DFT results

formula & symmetry & theory & result & expt. \\
\hline
(110) NaCuTe surface & No. 109 & the study of adsorption in HSE06 (starting from r2SCAN's structures) & energy of adsorption of CO from the Heyd–Scuseria–Ernzerhof (HSE06) functional -0.51 eV & - \\
Er3O4I & No. 123 & r2SCAN & modulus of rigidity (G) 28 GPa; elastic modulus (E) 74 GPa & - \\
NdScSi & No. 139 & r2SCAN+rVV10 & modulus of rigidity (G) 49 GPa; elastic modulus (E) 121 GPa & - \\
(010) Na4CaWN4 surface & No. 8 & r2SCAN & E_vac − E_VBM 3.1 eV & - \\
In7As5Te3 & No. 8 & r2SCAN+rVV10 & modulus of rigidity (G) 23 GPa; elastic modulus (E) 58 GPa & - \\
LaBiO2Te & I4mm & G0W0 from r2SCAN (with r2SCAN's spin-orbit coupling added) & calculated direct QP gap (G₀W₀+SOC) 1.45 eV; calculated G₀W₀+SOC gap difference Eg(direct) − Eg(fundamental) 0.16 eV & - \\
AcAu2 & P6/mmm & r2SCAN+rVV10 & formation energy per atom -0.9 eV/atom & - \\
Lu2UTiO8 & I-4 & HSE06 & calculated direct gap Eg^dir 3.85 eV; ρ 8.86 g/cm3; energy above the lowest-energy combination of other phases 37 meV/atom & - \\
La3YSi4O13 & No. 2 & r2SCAN & formation energy per atom -3.4 eV/atom & - \\
ScIr3Ga2 & Cmmm & r2SCAN & formation energy per atom -0.7 eV/atom & - \\
KMn15Se15I & No. 8 & HSE06 & average volume per atom 27 Å^3/atom & - \\
Zn2Sn3Ta2O13 & No. 2 & r2SCAN & calculated direct gap Eg^dir 3.31 eV & - \\
Rb7Sc15S18 & No. 148 & r2SCAN+rVV10 & formation energy per atom -1.9 eV/atom & - \\
MnHf3Ti7WO24 & No. 1 & r2SCAN & formation energy per atom -3.2 eV/atom & - \\
Cu3PaSe4 & No. 215 & r2SCAN & magnetic moment 0.0 μ_B/atom & - \\
Ni2CuGa & No. 164 & r2SCAN & calculated E_gap 0.0 eV & - \\
Y3NiPd & P2/m & r2SCAN & average volume per atom 24 Å^3/atom & - \\
magnesium sulphate & No. 141 & HSE06 & calculated E_gap 7.9 eV & - \\
(131) Ta3GaN surface & No. 63 & r2SCAN & surface energy σ 2.1 J/m^2 & - \\
PdCd4 & No. 87 & r2SCAN+rVV10 & modulus of rigidity (G) 23 GPa; elastic modulus (E) 64 GPa & - \\
LiAlGeSiN4 & No. 7 & r2SCAN & calculated direct gap Eg^dir 4.44 eV & - \\
MoSb2S & No. 2 & r2SCAN & average volume per atom 24 Å^3/atom & MoSb2S (C2/m): volume 23.48 Å³/atom (diffraction) \\
LaYC2As & No. 123 & r2SCAN & magnetic moment 0.0 μ_B/atom & - \\
dicalcium stannide & No. 85 & r2SCAN+rVV10 & average volume per atom 34 Å^3/atom & - \\